Computed values

At the PBE+D3(BJ) level, BiSbSe2Te in R3m (remark: without LO-TO splitting) shows a top optical phonon of 181 cm-1. When it is measured, the highest zone-centre phonon is 186.6 cm⁻¹ (5 K, polarised Raman scattering).

At the GGA-PBE level, a (001)-oriented rock-salt thallium bromide surface (film thickness 10.2 Å) shows a mean distance to the nearest neighbour of 3.306 Å, a distance between the film's outermost nuclei of 6.634 Å and a shortest distance between two atoms of 3.295 Å.

At the r2SCAN meta-GGA level, Cd substituting for Ga in GaAlNP in Pmm2 (1 in 8) shows a lattice constant a of 3.422 Å, a lattice constant b of 3.572 Å, a lattice constant c of 5.019 Å, a mean distance from the doped site to its 4 nearest neighbours of 2.379 Å and a change in volume per atom of 1.422 %.

At the GGA-PBE level, ordered MgGe0.5Si0.5N2 in Pc, no. 7 shows a theoretical widest gap near the Fermi level of 3.473 eV and a theoretical gap between filled and empty levels of 3.473 eV.

At the PBE+D3(BJ) level, a two-dimensional crystal of Ge2CO2 in I-4m2, no. 119 (layer count 3) shows a mean electron mass of 0.29 m_e.

According to HSE06 hybrid DFT, a neutral Sc-on-Ga antisite in Sc2GaAlO6 in R3 (40-atom cell) has a theoretical widest gap near the Fermi level of 6.223 eV and a theoretical gap between filled and empty levels of 6.223 eV.

At the r2SCAN+D3(BJ) level, a two-dimensional crystal of α-tin monoxide (layer count 3) shows a mean distance to the nearest neighbour of 2.222 Å, a height between the outermost atoms of 12.03 Å and a mean spacing of the layers of 4.847 Å.

According to HSE06@PBE, a two-dimensional crystal of ordered GeS0.5Se0.5 in P21/m, no. 11 (layer count 4) has a theoretical band gap of 1.75 eV. Experiment gives bulk GeS0.5Se0.5 (alloy, Pnma) a band gap of 1.38 eV (polarised absorption and photoreflectance).

At the PET-OMat-S (machine-learned potential) level, a (110)-oriented face-centered cubic tin surface (film thickness 5.1 Å) shows a surface energy of 0.27 J/m2. Measurements on Sn (I41/amd) find a mean surface energy of 0.685 J/m² (at the melting point).

According to GGA-PBEsol, rock-salt NbC in Fm-3m (remark: doubtful: it includes the strain energy of another functional's geometry) has an energy of formation of -0.64 eV/atom. Experimentally, NbC (Fm-3m) has a formation enthalpy of -33.2 kcal/mol (298 K).

According to GGA-PBEsol, Ga2ScInO6 in R3 has a shear modulus (Hill average) of 79.03 GPa, a Young's modulus (Hill average) of 208.9 GPa, a highest zone-centre vibration of the computed cell of 649.9 cm⁻¹, an energy of mixing from GaInO3 and GaScO3 in the R-3 structure of 4.619 meV/atom, a Poisson's ratio (Hill average) of 0.322 and a longitudinal speed of sound in a polycrystal of 7.061 km/s.

At the GGA-PBEsol level, a neutral vacant Rb site in perovskite-type rubidium niobate in Amm2, no. 38 (30-atom simulation cell) shows a mean outward shift of the defect site's first shell of neighbours of 0.009 Å and a largest shift of a host atom of 0.062 Å.